GGA-PBEsol gives LiNbO3 (lithium metaniobate) in P4mm (+1.12% [001]/[110] shear strain) a mean distance to the nearest neighbour of 1.923 Å, a shortest distance from O to its first shell of neighbours of 1.792 Å and a longest distance from O to its first shell of neighbours of 2.092 Å.

GGA-PBE predicts that a freestanding sheet of Ge1 S6 Ta1 V1 has an electron affinity of 5.5 eV.

SevenNet-l3i5+D3(BJ) (machine-learned potential) gives ordered Sn0.25Ge0.25Si0.5O2 in Cmm2 a lowest optical phonon at the zone centre (negative if imaginary) of 170.9 cm⁻¹.

GGA-PBE gives Sc4In3N7 (scandium indium nitride) in R-3m (+1% equibiaxial strain in (0001)) a strain normal to the (0001) plane of -0.487 %.

GGA-PBEsol gives Y2ScInN4 in P2/m (-2.4% biaxial strain in the (001) plane) (remark: without LO-TO splitting) a top optical phonon of 600 cm-1.

GGA-PBEsol gives a freestanding sheet of Pd1 Pt1 S2 Se2 (+2.25% uniaxial strain along the shortest lattice vector, other dimensions fixed) a mean distance to the nearest neighbour of 2.286 Å, a height between the outermost atoms of 1.593 Å, a shortest distance from Se to its first shell of neighbours of 2.391 Å and a longest distance from Se to its first shell of neighbours of 2.423 Å.

MACE-MPA-0 (machine-learned potential) gives CuPt-type In0.5Al0.5P an energy of formation of -0.4 eV/atom.

vdW-DF-cx predicts that Pd1 Pt1 S1 Te1 in R3m (remark: doubtful: it includes the strain energy of another functional's geometry) has an energy of formation of -0.1 eV/atom.

HSEsol predicts that tetragonal strontium hafnium oxide in I4/mcm (ε_biax = -2.25% in the (001) plane, all other strains zero) has a theoretical smallest direct gap of 5.720 eV. Experiment gives SrHfO3 (Pnma) a band gap of 6.1 eV (film, spectroscopic ellipsometry).

r²SCAN gives In2 N2 S2 Zr1 in P-6m2 a theoretical band gap of 0.0 eV.

PBEsol+D3(BJ) gives Ba1 C2 Cd1 O6 in R-3m a lowest optical phonon at the zone centre (negative if imaginary) of -92.87 cm⁻¹.

GGA-PBE gives B20 RuGe (+1.5% equibiaxial strain in (001)) (remark: doubtful: the gap is so narrow that the bands may be crossed or inverted) a theoretical band gap of 0.0 eV. As measured, unstrained RuGe (B20 cubic, P213) has a band gap of 0.15 eV (ceramic, electrical resistivity).

DFT-LDA predicts that Al2 As1 Ga1 N2 in P3m1 has a density of states within about 0.2 eV of the Fermi level of 0.195 states/eV per atom.

GGA-PBEsol gives ZrN (zirconium(III) nitride) in P-6m2 (using the NbN cell parameters) a density of states at the Fermi level of 0.726 states/eV per atom and a mean Fermi velocity of 3.416 10⁵ m/s.

GLLB-SC predicts that rock-salt strontium monoselenide (-2.4% uniaxial strain parallel to [001]) has a theoretical band gap of 4.1 eV. In the lab, unstrained SrSe (NaCl structure, Fm-3m) shows a band gap of 3.81 eV (2 K, indirect, X-Gamma).

rev-vdW-DF2 predicts that C1 Si7 in P3m1 (-1.6% uniaxial strain parallel to [11-20]) (remark: doubtful: it includes the strain energy of another functional's geometry) has an energy relative to the unstrained cell of 2.034 meV/atom.